First-principles data

r2SCAN meta-GGA predicts that the (11$\bar{2}$0) facet of CaLaPd$_{4}$Ga$_{2}$ (P$\bar{6}$m2) (thickness t = 6.5 Å) has an average distance from each atom to its closest neighbor of 2.647 Å, an extent of the slab's atomic coordinates along the surface normal of 4.732 Å and a separation of the closest pair of atoms of 2.515 Å.
r2SCAN meta-GGA gives a neutral silver monovacancy (V$_{\mathrm{Ag}}$) in MgY$_{2}$Ag (Fm$\bar{3}$m) (32-atom host supercell) an electronic density of states near the Fermi level (within about 0.4 eV) of 0.961 states/eV per atom.
optB88-vdW predicts that a neutral Y vacancy (next to 1 Ir and 5 Te) in Y4IrTe3 (Cmmm) (32-atom cell) has an electronic density of states near the Fermi level (within about 0.4 eV) of 0.580 states/eV per atom.
r2SCAN meta-GGA gives Cu substituting for Ru (next to 6 Co and 6 Ru) in Ru2Co3Ni2 (R3m) (12.5% Cu) an a of 2.551 Å, a unit cell dimension c of 43.51 Å, a mean dopant-site bond length (CN = 12) of 2.575 Å and a relative change in volume per atom of -1.101 %.
r2SCAN+D3(BJ) gives a 2D form of TiS$_{2}$ (titanium disulfide) (R3m) (5-layer stack) (remark: doubtful: the smearing may have much effect on the result) an ionisation energy of 6.26 eV.
r2SCAN meta-GGA gives the (110) surface of CrPd3Au (C2/c) (8.6 Å film) (remark: not the ground state) a calculated band-gap energy of 0.00 eV.
DFT (PBEsol) gives GaAl4P4As (I-4) a calculated max. energy gap near E$_{F}$ of 1.430 eV and a calculated gap between the highest occupied and lowest unoccupied levels of 1.430 eV.
HLE17 predicts that a fluorine dopant on an oxygen site (F$_{\mathrm{O}}$) (next to 3 Bi) in MgBi$_{4}$O$_{8}$ (P$\bar{1}$) (12.5% F substitution) has a calculated max. energy gap near E$_{F}$ of 2.830 eV and a calculated gap between the highest occupied and lowest unoccupied levels of 0.000 eV.
DFT-LDA gives a 2D form of CBiO$_{3}$ an ionisation energy of 5.63 eV.
DFT (PBEsol) gives Ca substituting for Ga in Ga2S2Te (I41md) (4.17% Ca) a net spin magnetic moment per cell of 1 μB and a largest single-site spin moment (m$_{max}$) of 0.269 μB.
r2SCAN meta-GGA predicts that Sc$_{2}$Sn$_{5}$Ge (Amm2) has a mean nearest-neighbour (NN) distance of tin for a coordination number of 12 of 3.346 Å.
r2SCAN+rVV10 gives In$_{5}$AlN$_{2}$As$_{4}$ (P3m1) an electronic density of states near the Fermi level (within about 0.4 eV) of 0.078 states/eV per atom.
MS-B86bl gives Ti$_{2}$CrCN$_{2}$ (Immm) a magnetization M of 0.40 μ_B/atom.
r2SCAN meta-GGA predicts that the (100) surface of MgSnN2 (Pna21) (11.8 Å film) has a calculated band-gap energy of 0.49 eV. As measured, bulk MgSnN2 (alloy, Fm-3m) has a band gap of 2.3 eV.
DFT-LDA predicts that a neutral germanium monovacancy (V$_{\mathrm{Ge}}$) (site 2 of 3) in ScGe$_{3}$ (Cmcm) (Ge-rich case, periodic cell with 32 atoms) (remark: doubtful: it includes the strain energy of another functional's geometry) has a defect formation enthalpy ΔH$_{f}$ of 1.57 eV.
HSE06 hybrid DFT predicts that Rh$_{4}$As$_{4}$TeSe$_{3}$ (R3) has an average volume per atom of 17.9 Å³ per atom.
sX-LDA gives the (11$\bar{2}$0) facet of LuScO$_{2}$ (R$\bar{3}$m) (thickness t = 3.5 Å) (remark: doubtful) a WF of 2.71 eV.
vdW-DF3-opt2 predicts that the (001) surface of NbCoGe (Pnma) (14.2 Å film) has a WF of 4.30 eV.
PET-MAD-S 1.6 (machine-learned potential) gives an indium dopant on a mercury site (In$_{\mathrm{Hg}}$) (site 2 of 2) in MgCd$_{3}$Hg$_{2}$Te$_{6}$ (C2) (site fraction 1/6) an energy of substitution of -0.54 eV.
DFT (PBEsol) gives a cobalt dopant on a nickel site (Co$_{\mathrm{Ni}}$) in Mg$_{2}$NiO$_{4}$ (Imma) (site fraction 1/8) a net spin magnetic moment per cell of 1.05 μB and a largest single-site spin moment (m$_{max}$) of 0.711 μB.
MACE-MPA-0 (machine-learned potential) predicts that the (11$\bar{2}$0) facet of InScO$_{3}$ (R3m) (thickness t = 5.1 Å) has a surface formation energy of 1.10 J m⁻².
WC predicts that MgTi$_{2}$Pt$_{2}$CuZn$_{2}$ (P$\bar{4}$m2) has an electronic density of states near the Fermi level (within about 0.4 eV) of 0.548 states/eV per atom.
r2SCAN meta-GGA predicts that ZnInAsTe (R3m) has a directionally averaged hole effective mass (harmonic mean) of 0.375 m₀.
r2SCAN meta-GGA predicts that the (11$\bar{2}$0) facet of HgGa$_{4}$Sb$_{4}$Te (R3m) (thickness t = 8.7 Å) has an ionisation energy of 4.89 eV.
HSE06 hybrid DFT gives the (11-20) surface of Ru3PtAl4 (R-3m) (10.5 Å film) a calculated band-gap energy of 0.00 eV.
r2SCAN meta-GGA gives a titanium dopant on a vanadium site (Ti$_{\mathrm{V}}$) (13-fold site) in a sheet of V$_{3}$S$_{2}$ (16.7% Ti substitution) a thickness excluding van der Waals radii of 4.918 Å, a mean dopant-site bond length (CN = 13) of 2.756 Å and a ΔA$_{atom}$/A$_{atom}$ of 2.045 %.
PET-OMAD-S (machine-learned potential) predicts that YIr$_{4}$Ga$_{6}$ (I$\bar{4}$2m) (remark: without LO-TO splitting) has a highest-frequency Γ mode without LO–TO splitting of 283 cm^-1.
DFT (PBEsol) predicts that the (110) surface of zinc-blende AlAs (F-43m) (12.1 Å film) has a CBM depth below vacuum of 4.45 eV. As measured, AlAs (zincblende, F-43m) has an electron affinity of 3.5 eV (298 K).
r2SCAN+SOC gives the (0 0 1) facet of Au$_{4}$Si (C222$_{1}$) (thickness t = 3.9 Å) a WF of 4.83 eV.
DFT-LDA gives the (0 1 0) facet of HgSbTeI (Cm) (thickness t = 4.2 Å) a CBM depth below vacuum of 3.73 eV.
DFT (PBEsol) gives AgCu$_{9}$ (Pmmm) an electronic density of states near the Fermi level (within about 0.2 eV) of 0.291 states/eV per atom.
r2SCAN meta-GGA gives neutral copper at an interstitial site (Cu$_{\mathrm{i}}$) in Rb$_{2}$CdNiF$_{6}$ (Fm$\bar{3}$m) (30-atom host supercell) (remark: not the ground state) a net spin magnetic moment per cell of 5 μB and a largest single-site spin moment (m$_{max}$) of 1.720 μB.